DFT results

With PBEsol, we obtain for rhombohedral Sc₄Rh₂PtGa [R-3m] a N(E) within ~0.4 eV of EF of 0.563 states/eV per atom. Calculations on cubic Ti₂WAl(110) surface [Fm-3m] (11.1 Å thick film) with PBEsol yield a surface energy σ of 2.37 J m⁻². With HSE06, we obtain for hexagonal Sr₃IrN₃(0001) surface [P6₃/m] (5.2 Å thick film) (remark: doubtful: it includes the strain energy of another functional's geometry) a surface energy σ of 0.69 J m⁻². With PBEsol+U, we obtain for a gold-on-silicon substitution (Au_Si) (site 2 of 2) in alpha-SrSiO₃ [C2/c] (1 in every 6 substituted) a net spin magnetic moment per cell of 1 μB and a largest local magnetic moment (spin contribution) of 0.329 μB. With PBEsol, we obtain for hexagonal MgCN₂(11-20) surface [P6₃/mmc] (8.1 Å thick film) a computed minimum vertical band gap of 3.158 eV. With r2SCAN+rVV10, we obtain for monoclinic HfTiMo₂N₄ [C2/m] a formation energy from the elements of -1.11 eV per atom. Measurements on bulk CaNi2 (Fd-3m) find a band gap of 0 eV (a metal, no gap). Calculations on hexagonal CaNi₂(10-10) surface [P6₃/mmc] (4.3 Å thick film) with PBEsol yield a computed electronic band gap of 0.00 eV. Calculations on a lead-on-indium substitution (Pb_In) (site 1 of 2) in orthorhombic In₄GaAlAs₆ [C222] (1 in every 8 substituted) with HSE06 yield a computed gap between the highest occupied and lowest unoccupied levels of 0.000 eV. Calculations on a gallium-on-copper substitution (Ga_Cu) in tetragonal FePt₆Cu [P4/mmm] (1 in every 4 substituted) with r²SCAN yield a N(E) within ~0.4 eV of EF of 0.729 states/eV per atom, a degree of spin polarisation around EF of -3.42 % and a largest local magnetic moment (spin contribution) of 3.491 μB. With HSE06, we obtain for rhombohedral MgHfN₂(10-10) surface [R-3m] (3.7 Å thick film) a computed electronic band gap of 1.38 eV. Calculations on hexagonal Y₃PdAl₅(10-10) surface [P-62m] (6.0 Å thick film) with PBEsol yield a surface energy σ of 1.58 J m⁻². Calculations on the (010) surface of Ag2CdGeSeTe3 [Cm] (13.3 Å film) with PBEsol yield an electron affinity of 4.61 eV. Calculations on a neutral zinc antisite on the yttrium site (Zn_Y) (14-fold site) in tetragonal Y₃RhZn₂ [P4/mmm] (24 atoms per supercell) with PBEsol yield a N(E) within ~0.4 eV of EF of 0.695 states/eV per atom. With LDA, we obtain for monoclinic InAt₃ [C2/m] (remark: doubtful: it includes the strain energy of another functional's geometry) a formation energy from the elements of -0.54 eV per atom. Calculations on orthorhombic CaBi₂O₄(010) surface [Fdd2] (11.9 Å thick film) with PBEsol yield an E_vac − E_VBM of 4.13 eV. Calculations on SrBeSbH [P3m1] with PBEsol yield an average electron effective mass of 0.56 m0. With HSE06, we obtain for tetragonal MgLaPt(100) surface [P4/nmm] (8.4 Å thick film) (remark: doubtful: it includes the strain energy of another functional's geometry) a surface energy σ of 0.88 J m⁻². With HSE06, we obtain for hexagonal CoCuSn₂(11-20) surface [P-6m2] (6.0 Å thick film) a magnetic moment per atom of 0.40 μ_B/atom. Calculations on tetragonal CuO(100) surface [I4/m] (6.8 Å thick film) with SevenNet-l3i5 (machine-learned potential) yield a surface energy σ of 0.38 J m⁻². With r²SCAN, we obtain for a (100) slab of FePt₂Ni₈ (~12 Å thick, indexed on the ordered crystal's axes, outermost Pt replaced by Co) a magnetic moment per atom of 1.02 μ_B/atom. With HSE06, we obtain for trigonal MgRh₃In₂(10-10) surface [P-3m1] (15.5 Å thick film) (remark: doubtful: it includes the strain energy of another functional's geometry) a surface energy σ of 1.94 J m⁻². Calculations on rhombohedral Tl₂InWO₃F₃ [R3] with HSE06 yield an atomic volume of 19.6 Å³ per atom. With HISS, we obtain for monoclinic ordered Cd₀.₆₂₅Hg₀.₃₇₅Te [Cm] a computed widest gap in the density of states around EF of 1.038 eV and a computed gap between the highest occupied and lowest unoccupied levels of 1.038 eV. Calculations on the (100) surface of Au3Ag4Sn2 [C2/m] (8.9 Å film) with LDA yield a work function Φ of 4.75 eV.